Computed values

At the r2SCAN+D3(BJ) level, InSiTe3 [No. 162] ((0001) biaxial strain, ε = +2.4%) shows an average volume per atom of 32.3 Å^3/atom. According to rev-vdW-DF2, In2BP3 [No. 119] ((001) biaxial strain, ε = -2.4%) has an average volume per atom of 20.2 Å^3/atom. At the HSE12s level, Ca2Os2Ge2C [No. 12] shows an average volume per atom of 18.0 Å^3/atom. At the r2SCAN+SOC level, Hf2Ge [No. 140] (+0.5% [110] uniaxial strain) shows an average volume per atom of 19.2 Å^3/atom. At the rVV10 level, LaH2Br [R-3m] (at 6 GPa) shows an average volume per atom of 16.8 Å^3/atom. According to r2SCAN, Hf2RhCu3 [P4mm] (at 16 GPa) has an average volume per atom of 14.0 Å^3/atom. At the SevenNet-l3i5 (machine-learned potential) level, BaCaSe2 [R-3m] shows an average volume per atom of 31.7 Å^3/atom. According to LDA, NiAs-type AlAs [P63/mmc] (+1.2% biaxial strain in the (0001) plane) has an average volume per atom of 17.8 Å^3/atom. In the lab, unstrained AlAs (F-43m) shows a volume of 22.67 Å³/atom (diffraction). According to mBEEF, Nb2Pt [No. 129] has an average volume per atom of 16.7 Å^3/atom. According to PET-MAD-S 1.6 (machine-learned potential), ordered WGe0.2Si0.8 [No. 123] has an average volume per atom of 14.2 Å^3/atom. According to HSE06, CaPb2Te3 [Immm] has an average volume per atom of 34.1 Å^3/atom. At the r2SCAN+rVV10 level, InAl3N3Sb [No. 156] shows an average volume per atom of 14.9 Å^3/atom. According to r2SCAN, La2PtNiZn4 [No. 38] has an average volume per atom of 19.4 Å^3/atom. At the PBEsol level, MgBe2Zn2S5 [No. 160] shows an average volume per atom of 17.8 Å^3/atom. According to sX-LDA, wurtzite magnesium telluride [No. 186] has an average volume per atom of 31.6 Å^3/atom. Measurements on it find a volume of 32.42 Å³/atom (diffraction). According to SCAN+rVV10, double perovskite Ba2ScNbO6 (4 GPa) has an average volume per atom of 13.6 Å^3/atom. According to SOGGA, CaSc2Ir3 [No. 123] has an average volume per atom of 17.0 Å^3/atom. According to r2SCAN, B3NP2 [No. 44] (+3% [010] uniaxial strain) has an average volume per atom of 9.8 Å^3/atom. At the r2SCAN level, InB4N5 [No. 44] (4.5 GPa) shows an average volume per atom of 7.3 Å^3/atom. According to LDA, YPSe4 [No. 2] (0.5 GPa) has an average volume per atom of 24.6 Å^3/atom. At the r2SCAN level, ordered WSi0.25Ge1.75 [No. 44] shows an average volume per atom of 14.9 Å^3/atom. At the r2SCAN level, Ca2ScNbO6 [No. 225] shows an average volume per atom of 12.8 Å^3/atom. At the r2SCAN+D3(BJ)-ATM level, YInSe3 [No. 62] shows an average volume per atom of 25.0 Å^3/atom. According to r2SCAN, Mo2P3 [No. 187] has an average volume per atom of 15.6 Å^3/atom.